Computed values

| Formula | Space group | Theory | Volume [Å³ per atom] | experimental value |
|---|---|---|---|---|
| chalcopyrite CdSnP2 | I-42d | HSEsol | 24.8 | - |
| Co₃Sn₄ | C2/m | r²SCAN | 17.9 | - |
| NbV2P | Cmcm | r²SCAN | 14.0 | - |
| Ni₃TeSe | R3 | r2SCAN+rVV10 | 15.9 | - |
| ilmenite-type LiAsO₃ | R-3 | r²SCAN | 9.5 | volume 9.48 Å³/atom (diffraction) |
| Ca4ZrN4 | P-1 | r2SCAN+rVV10 | 16.8 | - |
| Pr₂O₂Se | P-3m1 | r2SCAN+rVV10 | 19.9 | volume 19.66 Å³/atom (diffraction) |
| CdI2-type PdTe₂ | - | vdW-DF3-opt2 | 24.6 | volume 23.90 Å³/atom (113 K, diffraction) |